crystal  symmetry  case  theory  volume [Å³/atom]  measured
Al1 As2 Ga2 P1  I-4m2, no. 119  -  PBEsol  22  -
ordered CdBeS1.5Se0.5  Amm2, no. 38  -  mBEEF  20  -
ordered PbSe0.25S0.5Te0.25  Pmmm, no. 47  -  r2SCAN  30  -
Al2 Ni1 Pt1 Ti2  P-6m2, no. 187  -  r2SCAN  15  -
K6B2SbAsP2  P1  -  r2SCAN  32  -
ordered Sn0.5Ge0.5  C2/m, no. 12  at p = 4 GPa  PBEsol  27  -
Ag3 Pd3 Sn2  P-6m2, no. 187  -  r²SCAN+rVV10  17  -
Tl3SbS3  R3m  -  PBEsol  27  -
Nb1 Ru2 V3  P4/mmm, no. 123  -  r²SCAN+SOC  14  -
ordered Mg0.5Cd0.25Hg0.25Te  P3m1, no. 156  under biaxial strain of -2% in the (0001) plane  HSE06  34  -
HfTiPd6Zn4  I4/mmm  -  r2SCAN  15  -
ordered PdSe0.75S1.25  P3m1, no. 156  -  optB88-vdW  19  -
La1 Mg1 Ni2 Zn2  P-3m1, no. 164  -  SevenNet-0 (machine-learned potential)  18  -
Al1 As1 S1 Si1  P3m1, no. 156  -  MACE-MPA-0+D3(BJ) (machine-learned potential)  22  -
C1 Ge1 Si8  R3m, no. 160  under biaxial strain of +1.5% in the (10-10) plane  PBEsol  19  -
chalcopyrite AgAlSe2  I-42d  -  HSE06  25  volume 23.83 Å³/atom (diffraction)
ordered HfS0.5Se0.5Te  Pm, no. 6  -  rVV10  28  -
CaRuIrSi2  I-4m2  -  r2SCAN  17  -
CuAu-ordered Ga0.5Al0.5As  -  under biaxial strain of -0.75% in the (100) plane  LDA  22  -
Cd1 Sb2  I4_122, no. 98  -  LDA  29  -
ordered Ba0.5Sr0.5LaAg4  Immm, no. 71  -  r2SCAN  27  -
Bi2 Sr1 Zn2  P-3m1, no. 164  -  PET-MAD-S 1.6 (machine-learned potential)  29  -
cubic BN  -  -  PET-OMat-S (machine-learned potential)  6  volume 5.91 Å³/atom (diffraction)
ordered InP0.75As0.25  P3m1, no. 156  uniaxial [0001] strain of +0.8%  GFN1-xTB (tight binding)  27  -
ordered GaP0.2Sb0.8  Imm2, no. 44  -  PBEsol  27  -
Ca2 Cu1 Pt3  R-3m, no. 166  -  r2SCAN  18  -
Ca1 Cd1 Sr1  P4/nmm, no. 129  -  PET-MAD-S 1.6 (machine-learned potential)  37  -
Cu3AsTe4  I-42m  -  PBEsol  26  -
Zn2SnSe4  I-42m  -  M06-SX  25  -
Ta5 V3  P4/mmm, no. 123  -  PBEsol  16  -
Mg2GeO4  Fd-3m  +1.5% uniaxial strain along [001]  PET-OMAD-S (machine-learned potential)  10  unstrained Mg2GeO4 (Fd-3m): volume 10.01 Å³/atom (diffraction)
ordered Ba0.5Ca1.5Zn  P4mm, no. 99  -  HSE06  34  -